Calculated properties

* CaBrCl (P2/m), (110) surface, 14.2 Å film: DFT (r2SCAN) ionisation energy 7.22 eV
* delafossite GaCuO2: DFT (r2SCAN) volume 10.9 A^3/atom; vs experimental value: volume 11.32 Å³/atom (diffraction)
* TaWMo (P3m1), (11-20) surface, 9.1 Å film: rev-vdW-DF2 E_vac − EF 4.92 eV
* Al2ScN3 (P63mc), neutral Sc_{i}, pure-element reservoirs, 48-atom supercell: DFT (PBEsol) defect formation enthalpy ΔHf 5.38 eV